{"compound": "Hf4InC2Se", "space_group": "P-6m2", "method": "PET-OMAD-S (machine-learned potential)", "formation energy from the elements [eV/atom]": -1.0}
{"compound": "NiCu2Sn4", "space_group": "C2/m", "system": "-1% uniaxial deformation along [001]", "method": "r2SCAN+rVV10", "atomic volume [Å^3/atom]": 19}
{"compound": "In5GaP6", "space_group": "C222", "method": "GGA-PBEsol", "frequency of the lowest Γ-point optical mode (negative values denote imaginary frequencies) [1/cm]": 62.82}
{"compound": "LaH2I", "space_group": "R-3m", "method": "TASK", "hole eff. mass (directional harmonic avg.) [mₑ]": 1.945}
{"compound": "GaAlInB2N5", "space_group": "Cm", "system": "(001) in-plane biaxial strain of -2.4%, no out-of-plane cell relaxation", "method": "HSE", "calculated energy gap [eV]": 3.3}
{"compound": "Hf2SnVO8", "space_group": "Cmm2", "method": "r²SCAN", "remark": "doubtful", "hole eff. mass (directional harmonic avg.) [mₑ]": 2.630}
{"compound": "Sr2ThLi2S5", "space_group": "C2/m", "method": "HISS+SOC", "calculated energy gap [eV]": 2.8}
{"compound": "CaAg4P2", "space_group": "Cmmm", "method": "PET-MAD-S 1.6 (machine-learned potential)", "frequency of the lowest Γ-point optical mode (negative values denote imaginary frequencies) [1/cm]": 67.62}
{"compound": "Pd2RhAl", "space_group": "P4/mmm", "method": "r²SCAN", "remark": "without LO-TO splitting", "highest-frequency Γ mode without LO–TO splitting [1/cm]": 250}
{"compound": "AgCd2GaTe4", "space_group": "Pmn21", "method": "r²SCAN", "remark": "without LO-TO splitting", "highest-frequency Γ mode without LO–TO splitting [1/cm]": 202}
{"compound": "MgHf2Ir", "space_group": "Fm-3m", "method": "r²SCAN", "electronic density of states near the Fermi level (within about 0.2 eV) [states/eV per atom]": 0.858, "Fermi-surface average of v_F [10⁵ m/s]": 2.698, "free-carrier plasma energy averaged over all directions [eV]": 3.423, "directionally averaged resistivity–mean free path product [10⁻¹⁶ Ω m²]": 12.69}
{"compound": "TiNbFe", "space_group": "Imma", "method": "AM05", "electronic density of states near the Fermi level (within about 0.2 eV) [states/eV per atom]": 0.956}
{"compound": "Fe2Co", "space_group": "Cmmm", "method": "MACE-MPA-0 (machine-learned potential)", "formation energy from the elements [eV/atom]": 0.0}
{"compound": "NbRuCo2", "space_group": "P4/mmm", "system": "shear strain of +3% between the [001] and [110] directions", "method": "r²SCAN", "average nearest-neighbor distance [Å]": 2.590, "minimum first-shell distance around Ru [Å]": 2.590, "maximum first-shell bond length around ruthenium [Å]": 2.646}
{"compound": "potassium chloropalladite", "space_group": "P4/mmm", "method": "r²SCAN", "atomic volume [Å^3/atom]": 29, "experiment": "volume 28.77 Å³/atom (diffraction)"}
{"compound": "InGa5Sb6", "space_group": "P-4m2", "method": "HSE", "calculated energy gap [eV]": 0.6}
{"compound": "SrNiSeO6", "space_group": "P312", "method": "HISS+SOC", "remark": "doubtful", "hole eff. mass (directional harmonic avg.) [mₑ]": 3.701}
{"compound": "MgTi2Mo", "space_group": "P4/mmm", "method": "HSE", "remark": "doubtful: it includes the strain energy of another functional's geometry", "formation energy from the elements [eV/atom]": 0.0}
{"compound": "BaRu2Sn", "space_group": "R-3m", "method": "r2SCAN+D3(BJ)-ATM", "electronic density of states near the Fermi level (within about 0.2 eV) [states/eV per atom]": 0.517, "Fermi-surface average of v_F [10⁵ m/s]": 4.493, "spin polarization around the Fermi energy [%]": 59.38, "maximum site-projected spin moment [μ_B]": 0.844}
{"compound": "SnSc2Se4", "space_group": "R-3m", "method": "r²SCAN", "hole eff. mass (directional harmonic avg.) [mₑ]": 0.662}
{"compound": "ordered Mg0.5Zn0.5Se", "space_group": "I-42d", "method": "M06", "calculated E_g^dir [eV]": 3.738}
{"compound": "ordered Mg0.5Hg0.5S0.75Se0.25", "space_group": "R3m", "system": "biaxially strained by -1% in the (11-20) plane", "method": "HSE", "remark": "without LO-TO splitting", "highest-frequency Γ mode without LO–TO splitting [1/cm]": 369}
{"compound": "Zr2As2S", "space_group": "I4/mmm", "method": "GGA-PBEsol", "remark": "doubtful: the cell is unstable against strain in DFT", "single-crystal elastic constant C11 [GPa]": 57.33, "single-crystal elastic constant C12 [GPa]": 131.8, "single-crystal elastic constant C13 [GPa]": 39.26, "single-crystal elastic constant C33 [GPa]": 47.82, "single-crystal elastic constant C44 [GPa]": 9.21}
{"compound": "In2GaAl3As6", "space_group": "P-4m2", "method": "AK13", "calculated E_g^dir [eV]": 1.830}